r2SCAN gives Ca₃Ga₄ in Immm a modulus of rigidity (G) of 21 GPa and a tensile modulus of 54 GPa. r2SCAN gives TaZn₂ in P6₃/mmc a modulus of rigidity (G) of 105 GPa and a tensile modulus of 261 GPa. Measurements on TiSi2 (C49, Cmcm) find a Young's modulus of 142 GPa (film, wafer curvature). Measurements on TiSi2 (Fddd) find a shear modulus of 116.9 GPa (single crystal, Hill average of Nakamura's measured elastic constants). PBEsol gives C49-TiSi₂ a modulus of rigidity (G) of 116 GPa and a tensile modulus of 274 GPa. PBEsol gives Ca₃SnTe₄ in P4/mmm a modulus of rigidity (G) of 25 GPa and a tensile modulus of 63 GPa. r2SCAN gives Ni14ZnSi in I4/mmm a modulus of rigidity (G) of 91 GPa and a tensile modulus of 239 GPa. r2SCAN+U gives Y₁₆Mo₁₅O₄₆(SO₂) in P1 a modulus of rigidity (G) of 67 GPa and a tensile modulus of 178 GPa. r2SCAN predicts that SmCuSb₂ in P4/nmm has a modulus of rigidity (G) of 32 GPa and a tensile modulus of 84 GPa. r2SCAN predicts that Zr₂N in P4₂/mnm has a modulus of rigidity (G) of 71 GPa and a tensile modulus of 190 GPa.